SnGeS3 (P21/c) (on the r2SCAN+rVV10 structure) was studied in an optimally tuned hybrid with spin-orbit coupling, where its theoretical band gap equals 2.47 eV. Experiment gives it a band gap of 2.23 eV.
Within r²SCAN+rVV10, zinc oxide (ZnO) is found to have a theoretical band gap of 1.19 eV. Experimentally, it has a band gap of 3.44 eV (0 K).
Within an optimally tuned hybrid with spin-orbit coupling, monoclinic strontium aluminate (r²SCAN-relaxed geometry) is found to have a theoretical band gap of 7.74 eV. Measurements on SrAl2O4 (P21) find a band gap of 6.5 eV.
Within r2SCAN, Sr2Nb2O7 (Cmc21) is found to have a theoretical band gap of 3.21 eV. Measurements on it find a band gap of 3.9 eV (layered perovskite).